{"formula": "wurtzite AlN", "sg": "P6₃mc, no. 186", "xc": "r2SCAN, harmonic", "min. optical phonon freq. at Γ (DFT-r2SCAN, neg. if imag.) [1/cm]": 250, "highest Γ-point phonon frequency without LO-TO splitting (r2SCAN) [1/cm]": 740, "lowest r2SCAN phonon frequency at zone-boundary points q = G/2 (negative if imaginary) [1/cm]": 181, "wavenumber of the largest imaginary mode at the r²SCAN level (written as negative, 0 if absent) [1/cm]": 0, "max. phonon freq. (r2SCAN) [1/cm]": 924, "average phonon frequency (r2SCAN) [1/cm]": 532, "lab value": "AlN (F-43m): highest zone-centre phonon = 646 cm⁻¹ (film, infrared spectroscopic ellipsometry)"}
{"formula": "rhombohedral AlS", "sg": "R3̄m, no. 166", "case": "temperature: 300", "xc": "r2SCAN+rVV10", "r2SCAN-BTE phonon thermal conductivity at 300 K, maximised over all directions [W m⁻¹ K⁻¹]": 43.74, "isotope-pure κ_ph at T = 300 K, averaged over directions (BTE, r2SCAN) [W m⁻¹ K⁻¹]": 30.49, "relative weight of four-phonon processes in the scattering of heat-conducting phonons at 300 K (r2SCAN Boltzmann transport) [%]": 9.5, "phonon mean free path at which the normalized cumulative κ_L reaches 0.5 (BTE with r2SCAN, T = 300 K) [nm]": 89.0, "κ_lat along the a axis at 300 K from the phonon Boltzmann equation in r2SCAN [W m⁻¹ K⁻¹]": 43.74, "lattice thermal cond. κ_latt ∥ b (T = 300 K, r2SCAN, Boltzmann eq.) [W m⁻¹ K⁻¹]": 43.74}
{"formula": "CsCuPTeSe2", "sg": "P21/c", "xc": "r²SCAN", "mass density [g/cc]": 4.52, "atomization energy per atom [eV atom⁻¹]": 3.10}
{"formula": "MgAg4Zn3", "sg": "Im-3m", "xc": "r²SCAN", "cell volume per atom [Å³ per atom]": 16.0}